DFT (LDA) run on InTiAl2Sb4 (I-4) finished: net magnetization = 0.1 μB per atom
DFT-r2SCAN run on delafossite copper(I) ferrite (R-3m) finished: net magnetization = 1.2 μB per atom; vs experiment: saturation moment per atom = 1.25 μB (delafossite, rhombohedral, powder, in a saturating field, 8 K, pulsed-field magnetization)
SCAN run on FeGa (Pm-3m), on the lattice of FeAl finished: net magnetization = 1.0 μB per atom
DFT (LDA) run on V2NbFe (P4/mmm) finished: net magnetization = 0.1 μB per atom
DFT-PBEsol run on CuAu-I-type MnPd, +3% uniaxial strain along [001] finished: net magnetization = 0.0 μB per atom
DFT (LDA) run on D03 Fe3Ga (Fm-3m), at 6 GPa finished: net magnetization = 1.3 μB per atom
DFT-r2SCAN run on ZrTi2CuCd2 (I4/mmm), on the lattice of ZrTi2CuIn2 finished: net magnetization = 0.5 μB per atom
PBEsol+SOC run on Sc2VZnN (P4/mmm) finished: net magnetization = 0.3 μB per atom
MS-PBEl run on TiCoAgCu (F-43m) finished: net magnetization = 0.3 μB per atom
MS-PBEl run on Mn2FeCoNi8 (Fmmm) (remark: not the ground state) finished: net magnetization = 1.4 μB per atom
DFT-PBEsol run on Sr2CrWO6 (I4/m) finished: net magnetization = 0.2 μB per atom
optB88-vdW run on MoPt2Se4Te2 (P-3m1) finished: net magnetization = 0.0 μB per atom
DFT-PBEsol run on B2 NiMn (Pm-3m), +4.5% uniaxial strain along [111] finished: net magnetization = 2.2 μB per atom
HSE12s run on NbMoSe2Te2 (P3m1) finished: net magnetization = 0.2 μB per atom
HISS run on Yb3LuCo8 (P-4m2) finished: net magnetization = 0.9 μB per atom
WC run on VIr (Pm-3m) finished: net magnetization = 0.8 μB per atom
WC run on CrHfAs2 (P-3m1), +2% biaxial strain in the (0001) plane finished: net magnetization = 0.0 μB per atom
DFT-PBEsol run on PbRuTeO6 (P312), at 2.5 GPa finished: net magnetization = 0.2 μB per atom
HISS run on D022 VPd3 (I4/mmm), -1% biaxial strain in the (001) plane finished: net magnetization = 0.7 μB per atom
AM05+SOC run on MnRhPtAl (F-43m) finished: net magnetization = 1.1 μB per atom
DFT-HSE06 run on Cs2NiF5 (P4/mmm) finished: net magnetization = 0.0 μB per atom
DFT-r2SCAN run on NiMoO3 (R-3), -2% biaxial strain in the (0001) plane finished: net magnetization = 0.2 μB per atom
DFT-PBEsol run on LiRuF6 (P312), +3% biaxial strain in the (11-20) plane, other dimensions held finished: net magnetization = 0.4 μB per atom
DFT-HSE06 run on InGa3TiSb5 (R3m) finished: net magnetization = 0.1 μB per atom
MN15-L run on LaCr2Ge2C (P4/mmm) finished: net magnetization = 0.8 μB per atom
AM05 run on Co4N (Pm-3m) finished: net magnetization = 1.2 μB per atom
HSE12 run on Pb2FeWO6 (Fm-3m) finished: net magnetization = 0.4 μB per atom
DFT-PBEsol run on FeCo4 (R-3m) finished: net magnetization = 1.8 μB per atom; vs experiment: Fe0.2Co0.8 (alloy): saturation moment per atom = 1.95 μB
DFT-r2SCAN run on MnFe2Ge (Fm-3m) finished: net magnetization = 1.7 μB per atom; vs experiment: MnFe2Ge (alloy, P63/mmc): saturation moment per atom = 1.275 μB (10 K, SQUID magnetometry up to 5 T)
DFT-HSE06 run on Eu2BiSb2 (Immm) finished: net magnetization = 2.8 μB per atom
DFT (LDA) run on Co2B (I4/mcm) finished: net magnetization = 0.5 μB per atom; vs experiment: saturation moment per atom = 0.507 μB (Al2Cu type, bulk magnetic measurements)
rVV10 run on VS2 (R3m), -3.6% uniaxial strain along [1-100], other dimensions held finished: net magnetization = 0.3 μB per atom